Computed values

InGaP2 (space group Pmn21), (110) surface, 3.6 Å film
functional: PBE0@PBE
ionization energy: 5.36 eV

Sb2Se2Te (space group R-3m), sheet, 2 layers
functional: PBE+D3
ionization energy: 5.19 eV

O2Ti(10-11) surface (space group P6_222), 3.9 Å film
functional: PBE
ionization energy: 7.30 eV
measured: O2Ti (anatase, I41/amd): ionisation energy = 7.3 eV (valence band maximum relative to vacuum)

Ge2HSi2, isolated sheet
functional: PBEsol
ionization energy: 4.35 eV

HfO2 (space group P42/nmc), (100) surface, 7.1 Å film
functional: PBEsol
ionization energy: 5.77 eV

ordered Mg0.25Zn0.75S0.75Se0.25(010) surface (space group Cm), 5.8 Å film
functional: PBEsol
ionization energy: 6.11 eV

S4SnTi, isolated sheet
functional: r2SCAN
ionization energy: 6.74 eV

ordered Ga0.4Al0.6P0.4As0.6(11-20) surface (space group R3m), 7.9 Å film
functional: PBE
ionization energy: 5.41 eV

Ge3Si2Sn(11-20) surface (space group P3m1), 4.1 Å film, hydrogen-capped
functional: r2SCAN
ionization energy: 5.18 eV

ε-GaSe, isolated sheet, 4 layers
functional: r²SCAN+D3(BJ)
ionization energy: 5.45 eV
measured: GaSe (P-6m2): ionisation energy = 5.4 eV (ultraviolet photoemission in ultrahigh vacuum)

Al4InGaTe2Se4, sheet
functional: HSE06@PBE
remark: doubtful
ionization energy: 5.92 eV

zinc-blende AlAs (space group F-43m), (110) surface, 4.0 Å film
functional: r2SCAN
ionization energy: 5.95 eV
measured: AlAs (F-43m): ionisation energy = 6 eV

Na2S (space group Pnma), (001) surface, 12.5 Å film
functional: PBE+D4
ionization energy: 3.90 eV

ordered In0.5Al0.5P(100) surface (space group P-4m2), 14.0 Å film
functional: HSE06@PBE
ionization energy: 5.73 eV

BiBrHgZn(11-20) surface (space group P3m1), 7.0 Å film
functional: PBEsol
ionization energy: 4.74 eV

ordered CdI1.5Cl0.5 (space group R-3m), isolated sheet, 2 layers
functional: PBEsol+D3
ionization energy: 6.29 eV

Rh2S3 (space group R-3c), (0001) surface, 5.3 Å film
functional: LAK
ionization energy: 5.20 eV

ordered Hg0.25Cd0.5Zn0.25O(11-20) surface (space group P3m1), 3.5 Å film
functional: PBEsol
ionization energy: 5.50 eV

ordered Mg0.5Zn0.5Te(100) surface (space group Pmn2_1), 4.5 Å film
functional: PBE
ionization energy: 5.82 eV

ilmenite-type LiNbO3(0001) surface (space group R-3), 4.7 Å film
functional: HSE06@PBE
ionization energy: 7.81 eV

GaSSbSe2, isolated sheet
functional: PBE+D3(BJ)
remark: doubtful
ionization energy: 5.46 eV

R-Nb2O5(100) surface, 12.9 Å film
functional: PBEsol
ionization energy: 5.84 eV
measured: Nb2O5 (phase not stated): ionisation energy = 7.79 eV

GaIn2N3(100) surface (space group Cmc2_1), 5.2 Å film
functional: PBE
ionization energy: 4.89 eV

AsBrZn2(11-20) surface (space group R3m), 8.1 Å film
functional: LDA
ionization energy: 5.47 eV

rucklidgeite (Bi2PbTe4), isolated sheet, 1 layer
functional: LDA
ionization energy: 5.48 eV

Al2NP(11-20) surface (space group P3m1), 5.2 Å film
functional: HSE06
ionization energy: 5.86 eV

Ge2Sb2Te5(010) surface (space group Cm), 12.2 Å film
functional: HSE06
ionization energy: 4.84 eV

Ge2SnTe3(010) surface (space group Cm), 6.5 Å film
functional: PBE
ionization energy: 4.77 eV

ordered In0.5Ga0.25Al0.25Sb(010) surface (space group Cm), 11.4 Å film
functional: HSE06
ionization energy: 5.02 eV

InN4Sc2Y(100) surface (space group I-4m2), 4.7 Å film
functional: PBE
ionization energy: 3.58 eV

ordered Ge0.25Si0.75(010) surface (space group P2_1/m), 5.8 Å film, hydrogen-capped
functional: HSE06
ionization energy: 5.61 eV

ordered InSe0.5S0.5, neutral sulfur vacancy (V(S)) in a sheet, 36-atom cell
functional: PBE+D3
remark: doubtful
ionization energy: 5.73 eV